crystal; symmetry; system; expt.; method; remark; result
ZrAl2Sn; Pmm2; -; -; DFT (PBEsol); -; density of states N(E) averaged over approximately EF ± 0.2 eV 0.403 states/eV per atom
ordered Ge0.5625Si0.4375; Pm, monoclinic; (100) in-plane biaxial strain of -2.4%; -; DFT (PBEsol); -; volume per atom 21 Å³ per atom
4H hexagonal elemental silver; -; -; -; DFT (PBEsol); doubtful; mean Fermi speed 13.53 10⁵ m/s
ordered Sn0.125Si0.875; P-43m, cubic; -; -; r²SCANh; -; calculated electronic band gap 0.8 eV
2H-germanium; -; (0001) in-plane biaxial strain of +2.4%; unstrained Ge (4-layer polytype, P63/mmc): highest zone-centre phonon 299 cm⁻¹ (powder, Raman); DFT-LDA; without LO-TO splitting; highest-frequency Γ mode without LO–TO splitting 290 cm-1
Pb1 Se2 Zn1; P6_3mc, hexagonal; -; -; DFT (PBEsol); -; "density ρ 6.155 g/cm3; nearest-neighbor distance averaged over all atoms 2.560 Å; unit-cell parameter a 4.054 Å; lattice constant c 16.32 Å; avg. NN distance at the Pb site (4 neighbors) 2.954 Å"
Nb2 Ru7 Ta5; P4/mmm, tetragonal; -; -; revPBE; -; density of states N(E) averaged over approximately EF ± 0.4 eV 0.829 states/eV per atom
Al2 Ru1; I4/mmm, tetragonal; -; -; PET-MAD-S 1.6 (machine-learned potential); -; E_f -0.7 eV/atom